compound, symmetry, case, theory, remark, result, expt.
cubic Zn13Sr, Fm-3c, (001) plane strained biaxially by -3%, DFT-PBEsol, -, ρ_calc 7.515 g/cm3; average nearest-neighbor distance 2.521 Å; shortest bond length from Zn to its first coordination sphere 2.443 Å; maximum distance from Zn to its first-shell neighbors 2.961 Å; (001) out-of-plane strain 1.501 %, -
Zn3SSe2, P3m1, -, DFT (r2SCAN), doubtful: it includes the strain energy of another functional's geometry, ΔHf -0.9 eV atom⁻¹, -
TaWS2Se2, P-6m2, -, PET-OMat-S (machine-learned potential), doubtful: it includes the strain energy of another functional's geometry, ΔHf -0.7 eV atom⁻¹, -
hcp Re, P63/mmc, -, DFT-PBEsol, -, ρ_calc 21.24 g/cm3; average nearest-neighbor distance 2.730 Å; length of lattice vector a 2.751 Å; c 4.441 Å; mean distance d_avg of the 12 nearest atoms from the Re site 2.741 Å, "density = 21.02 g/cm³ (at STP), a = 2.76, c = 4.46 Å (hcp, 298 K)"
B2 CoFe, -, -, DFT (r2SCAN), -, atomic volume 11 A^3/atom, volume = 11.66 Å³/atom (diffraction)
monoclinic InYSr2Te5, P21, in the Ba2YInTe5 lattice, HSE06@PBE, -, theoretical VBM–CBM gap 1.4 eV, -
Ti4Co5Ni, P4/mmm, -0.5% biaxial strain in the (110) plane, DFT-PBEsol, -, near-EF spin polarization -13.47 %; E_strained − E_unstrained 0.646 meV per atom; mean in-plane stress (negative in compression) -1.834 GPa, -
HfTi3Si2Ge2, Pm, at 1.5 GPa, MACE-MPA-0 (machine-learned potential), -, atomic volume 16 A^3/atom, -
Sr2TiMnO6, P4/mmm, -1.6% biaxial strain in the (001) plane, SevenNet-l3i5 (machine-learned potential), not the ground state, E_strained − E_unstrained 4.860 meV per atom; mean in-plane stress (negative in compression) -4.136 GPa, -
orthorhombic SnCuAg2, Pmm2, at 5 GPa, DFT-PBE, -, atomic volume 17 A^3/atom, -
monoclinic TiSnPb2O6, P21/c, -, DFT (LDA), doubtful, conduction-band effective mass 0.65 mₑ, -
cubic Cu, Fm-3m, -, GFN1-xTB (tight binding), -, atomic volume 14 A^3/atom, volume = 11.83 Å³/atom (diffraction)
hexagonal NbTi6Sc, P-6m2, -, DFT-PBE, -, average DOS within approximately ±0.2 eV of the Fermi level 1.144 states/eV per atom, -
tetragonal Pd2LaGe2, I4/mmm, at 4 GPa, PET-MAD-S 1.6 (machine-learned potential), -, atomic volume 19 A^3/atom, -
defect chalcopyrite Al2CdTe4, -, (001) plane strained biaxially by -3%, hybrid DFT (HSE06), -, theoretical smallest direct gap 2.772 eV, -
CuSe, Cmcm, -1.6% biaxial strain in the (001) plane, DFT-PBEsol, -, maximum distance from Se to its first-shell neighbors 2.446 Å, -
CoNiSb6, C2/m, -, DFT-PBEsol, -, average DOS within approximately ±0.4 eV of the Fermi level 0.410 states/eV per atom, -
calcite (CaCO3), -, -, r2SCAN+rVV10, -, conduction-band effective mass 1.72 mₑ, -
Ir7Pt, Cmmm, -2.4% biaxial strain in the (010) plane, GFN1-xTB (tight binding), -, E_strained − E_unstrained 17.95 meV per atom; mean in-plane stress (negative in compression) -8.489 GPa, -
Bi4SeTe5, -, "ultrathin sheet, uniaxial strain of +3.6% in the sheet plane, transverse to the shortest primitive vector", DFT-PBEsol, -, electron affinity 4.8 eV, -
trigonal Al2NP, P3m1, +2.4% axial strain along [1-100] at fixed cross-section, PET-OMAD-S (machine-learned potential), without LO-TO splitting, maximum zone-center phonon frequency (no LO-TO splitting) 628 cm^-1, -
monoclinic Ga3ScO6, Cm, -, DFT-PBEsol, doubtful, hole effective mass mh* harmonically averaged over directions 3.056 mₑ, -
BiSbO4, P-4m2, -, DFT-PBE, -, atomic volume 13 A^3/atom, "BiSbO4 (C2/c): volume = 12.86 Å³/atom (293 K, diffraction)"
hexagonal Sn2Mn3V3, P-6m2, (0001) plane strained biaxially by +0.8%, PET-OMat-S (machine-learned potential), -, atomic volume 15 A^3/atom, -